DFT results

[rSCAN] monoclinic Ti6C5 (C2/m), fixed Hf6C5 cell: mean density of states in a window of roughly ±0.4 eV centred on EF = 0.457 states/eV per atom
[DFT-HSE06] cubic ordered Mg0.75Cd0.25O (Pm-3m), -1.5% (111) biaxial strain, out-of-plane dimension fixed: theoretical minimum vertical band gap = 4.722 eV
[HSE06@PBE] tetragonal tungsten(VI) oxide (P4/nmm), sheared by +1.5% between the [001] and [110] axes: theoretical band gap = 2.18 eV; vs lab value: unstrained WO3 (phase not stated): band gap 2.7 eV (indirect, approximate)
[PET-MAD-S 1.6 (machine-learned potential)] hexagonal ordered W0.5Mo0.5N (P6_3/mmc): lowest zone-center optical phonon frequency (negative if imaginary) = 71.09 cm^-1
[WC] cubic ordered Sc0.25Ga0.75N (Pm-3m) (remark: doubtful: it includes the strain energy of another functional's geometry): formation energy per atom = -0.56 eV/atom
[DFT-PBEsol] CuNi7 (Fm-3m): bulk modulus B0 = 221 GPa
[rev-vdW-DF2] trigonal ordered ZrSe0.5Te1.5 (P3m1): cell volume per atom = 29.2 Å³/atom
[MACE-MPA-0 (machine-learned potential)] trigonal WHfCN (P3m1): formation energy per atom = -0.54 eV/atom
[HSE06@PBE] In2GaSe2S (Cm): theoretical band gap = 1.25 eV
[SCAN] tetragonal cadmium telluride (CdTe) (I4/mmm) (remark: doubtful): mean density of states in a window of roughly ±0.4 eV centred on EF = 0.321 states/eV per atom
[PBE+U] triclinic NiCaP2O7 (P-1): length of lattice vector a = 6.469 Å, lattice parameter b = 6.562 Å, lattice constant c = 6.711 Å; vs lab value: a = 6.433, b = 6.536, c = 6.515 Å (diffraction, on the paper's own axes)
[DFT-r2SCAN] hexagonal HfSiC2 (P6_3mc): harmonic average of the effective mass of holes over crystal directions = 1.381 m_e
[DFT-PBE] monoclinic Ni8PdPtFe2 (Pm), [001] axis strained uniaxially by -1.5%: distance from Pt to its farthest first-shell neighbor = 2.697 Å, average lateral strain = 0.547 %
[DFT-PBE] orthorhombic V2FeC2 (Pnnm): theoretical E_CBM − E_VBM over the mesh k-points only (may exceed the true Eg, taken as 0 if below 0.1 eV) = 0.00 eV
[DFT (LDA)] hexagonal InMg5 (P-62m), [0001] axis strained uniaxially by -0.75%: cell volume per atom = 22.2 Å³/atom
[GW (G0W0 from PBE)] fluorite-type mercury(II) fluoride, external pressure of 2.5 GPa: theoretical minimum vertical band gap = 2.609 eV
[PBE+SOC] orthorhombic ordered Ge0.7Si0.3 (Imm2) (remark: doubtful: it includes the strain energy of another functional's geometry): formation energy per atom = 0.03 eV/atom
[MACE-MPA-0 (machine-learned potential)] trigonal HfSi2C2Sn (P3m1): cell volume per atom = 16.2 Å³/atom
[PET-MAD-S 1.6 (machine-learned potential)] orthorhombic In10Rh2ZrCa (Pmmm): lowest zone-center optical phonon frequency (negative if imaginary) = 56.69 cm^-1
[PBE+D4] cubic carbon (C) (Fd-3m), biaxial ε∥ = -0.5%, (001) plane: CBM effective mass = 0.40 m_e; vs lab value: unstrained C (diamond, Fd-3m): electron mass 0.386 m_e (single crystal, conductivity, time-resolved cyclotron resonance)
[DFT-PBEsol] Cu2CdSnO4 (C2/m), +2% biaxial strain in the (001) plane, other dimensions held: theoretical band gap = 0.00 eV
[DFT (LDA)] monoclinic silicon dioxide (SiO2) (C2/c): cell volume per atom = 14.0 Å³/atom; vs lab value: volume 17.22 Å³/atom (diffraction)
[DFT-PBEsol] AgCuO4 (Amm2), at 5 GPa: distance from Ag to its farthest first-shell neighbor = 2.180 Å, ΔV/V0 = -5.606 %
[PBE+D3(BJ)] monoclinic ordered Hf0.75Zr0.25S2 (C2/m), [001] axis strained uniaxially by -0.8%: strain energy = 0.654 meV atom⁻¹, uniaxial tensile stress (negative in compression) = -1.095 GPa